Ga8Ag3Ca3 (Immm), (130) surface / r²SCAN / γ_surf 1.0 J/m²
Cu3MnSi8P12 (P1) / r²SCAN / cell volume per atom 18 Å3/atom
InTe2 (C2/m) / r2SCAN+rVV10 / shear modulus μ 12 GPa / elastic modulus (E) 32 GPa
In4GeBi4 (I4/m) / r2SCAN+rVV10 / net magnetic moment μ 0.0 μB per atom
CdMg2SeS2 (Cmc2_1) / HSE / theoretical minimum direct energy gap 3.39 eV / theoretical E_g^SOC 3.32 eV
CaSn (Cmcm), (010) surface / r²SCAN (remark: on (010), next to Ca) / r2SCAN dissociative adsorption energy of NH3 (adjacent fragments) -0.68 eV
Hf3Te4 (C2/m) / DFT-LDA / shear modulus μ 43 GPa / elastic modulus (E) 109 GPa
Nb3Te4S2 (C2/m), scheme: MBD-FI, parts: layers / HSE06+TS (on r2SCAN+rVV10's structures) / interlayer binding energy at the HSE06+TS level 35.31 meV/Å²
Ge4SeS3 (P-1) / r2SCAN+rVV10 / shear modulus μ 22 GPa / elastic modulus (E) 54 GPa
stannite InZn2CuSe4 / the study of doping limits (r2SCAN+rVV10, against HSE06's band edges) / n-type doping limit below the conduction band minimum 0.284 eV / p-type Fermi-level pinning energy above the valence-band maximum 0.26 eV
Ge3As2Te6 (R-3m) / HSE / theoretical VBM–CBM gap 0.3 eV
Ru5MnTi6 (Immm), (001) surface / r²SCAN / hydrogen adsorption energy calculated with the r²SCAN functional -1.044 eV
SnInPd3Se2 (R-3m) / r2SCAN+rVV10 / formation energy from the elements -0.5 eV/atom
ErInTe2 (R-3m) / r2SCAN+rVV10 / shear modulus μ 23 GPa / elastic modulus (E) 56 GPa
MoGeSi (P4/nmm) / r²SCAN / theoretical VBM–CBM gap 0.0 eV
AgY4Te (Pnma) / r2SCAN+rVV10 / incompressibility 61 GPa
zinc-blende AlAs (F-43m), (110) surface / r²SCAN (remark: on (110), next to Al and As) / r2SCAN E_act for H2_ads dissociation 0.87 eV / kinetic barrier to dissociative adsorption of H2 gas with the r2SCAN meta-GGA 0.812 eV / r2SCAN dissociative adsorption energy of H2 (adjacent fragments) -0.18 eV / transition-state energy E_TS for dissociative adsorption of H2 (r²SCAN) 0.81 eV
SnAg3Mg4 (R-3m), (01-18) surface / r²SCAN / γ_surf 0.7 J/m²
Nb6NaTe8 (P-3) / r2SCAN+rVV10 / formation energy from the elements -0.6 eV/atom
defect pyrochlore W2CsO6 / GGA-PBEsol (remark: with most of the surface rearranged) / average surface energy γ_avg of the Wulff particle 0.617 J/m² / flatness of the equilibrium crystal habit 1 / elongation of the Wulff polyhedron 1 / sphericity of the Wulff shape 0.96 / E_f of a 5 nm nanoparticle -2.151 eV/atom
Ti3Hf2C4 (C2/m) / r²SCAN / surface formation energy of the most favourable termination of the easiest face at the C-rich extreme 2.34 J/m²
Rh6CaSb4 (P-6m2) / r2SCAN+rVV10 / average formation energy E_f for a vacancy set 1.33 eV
GaIn3O6 (R-3), Sn-on-In substitution (Sn(In)) / a hydrogen-like model (on r2SCAN's band mass) (remark: a hydrogen-like estimate) / donor level below the CBM (DD-RSH-CAM) 0.02 eV / distance of the deepest charge transition level from the closer band edge, calculated with DD-RSH-CAM 0.02 eV
TcV7La8O32 (P1) / HSE / theoretical VBM–CBM gap 3.0 eV
Cr3Mn2O12 (P2_1/c) / r2SCAN+U / shear modulus μ 27 GPa / elastic modulus (E) 62 GPa
ScNi3Ga2 (P-3m1) / r²SCAN / net magnetic moment μ 0.0 μB per atom
chalcopyrite lithium selenoindate (I-42d), (110) surface / r²SCAN / ionization energy 6.2 eV
fergusonite samarium orthoniobate / HSE (remark: 4f levels left out) / theoretical minimum direct energy gap 5.35 eV; vs measured: band gap 4.95 eV (monoclinic fergusonite, powder, UV-vis diffuse reflectance)
Ba3SiO (Pnma) / HSE / theoretical VBM–CBM gap 0.6 eV; vs measured: band gap 0.62 eV (orthorhombic inverse perovskite, ceramic, 300 K, diffuse reflectance)
Ba2O5S (C2/m) / r²SCAN / cell volume per atom 18 Å3/atom
PtPd23Sr8O32 (I-4m2) / HSE / theoretical VBM–CBM gap 0.2 eV
Sb3TeSe6 (P21/m), (10-1) surface / r2SCAN+rVV10 (remark: perhaps lowered by a distortion) / γ_surf 0.3 J/m²